Computed values

TPSS gives a 2D sheet of BiSbSeTe<sub>2</sub> (remark: doubtful) an IP of 5.24 eV.
HSE06@PBE predicts that Se in P3121 (+2.4% shear strain between [0001] and [11-20]) has a calculated band-gap energy of 0.93 eV. Experimentally, unstrained Se (gray, helical chains, P3121) has a band gap of 1.84 eV.
vdW-DF2 predicts that SnPI in P3m1 has a heat of formation of -0.19 eV/atom.
DFT (PBE) gives MgSbF<sub>5</sub> in P2<sub>1</sub>/c (biaxially strained by -0.8% in the (010) plane) a maximum first-shell Sb–neighbour separation r<sub>max</sub> of 2.354 Å and a lattice strain Δd/d<sub>0</sub> of the (010) planes of 0.593 %.
DFT (PBEsol) predicts that CoNiSi in F-43m (remark: doubtful) has a magnetization M of 0.38 μ_B/atom.
LAK predicts that corundum-type In<sub>2</sub>O<sub>3</sub> (biaxially strained by +3.6% in the (0001) plane) has a strain energy E<sub>s</sub> of 29.90 meV per atom and an average in-plane normal stress (+ tensile, − compressive) of 10.61 GPa.
DFT (PBEsol) predicts that ZrCo<sub>6</sub>Ge<sub>3</sub>Si<sub>3</sub> in P-6m2 (biaxially strained by +1.6% in the (0001) plane) has a strain energy E<sub>s</sub> of 6.967 meV per atom and an average in-plane normal stress (+ tensile, − compressive) of 5.635 GPa.
DFT (PBEsol) predicts that ordered Sc<sub>0.5</sub>In<sub>0.5</sub>N in R-3m (-0.75% strain applied along the [0001] axis) has a lattice parameter a of 3.254 Å, a lattice constant c of 15.43 Å, a density ρ of 6.612 g/cc, an average distance from each atom to its closest neighbor of 2.258 Å, a minimum distance from N to its nearest neighbors of 2.239 Å and a maximum first-shell N–neighbour separation r<sub>max</sub> of 2.316 Å.
GFN1-xTB (tight binding) predicts that ordered W<sub>0.5</sub>Mo<sub>0.5</sub>Se<sub>2</sub> in P-3m1 (biaxially strained by +4.5% in the (0001) plane) has a calculated band-gap energy of 0.36 eV. In experiments on W0.5Mo0.5Se2 (monolayer, P63/mmc), the optical gap is 1.57 eV (monolayer, 300 K, photoluminescence).
r2SCAN meta-GGA gives a 2D sheet of Bi<sub>2</sub>Te<sub>2</sub>S a calculated smallest direct gap of 1.544 eV.
r2SCAN meta-GGA predicts that La<sub>2</sub>SSe<sub>2</sub> in P-6m2 has a mean atomic volume of 34.9 Å^3/atom.
PET-OMat-S (machine-learned potential) predicts that InSnTe<sub>2</sub> in P4/mmm (remark: without LO-TO splitting) has a top zone-centre optical mode of 85 cm-1.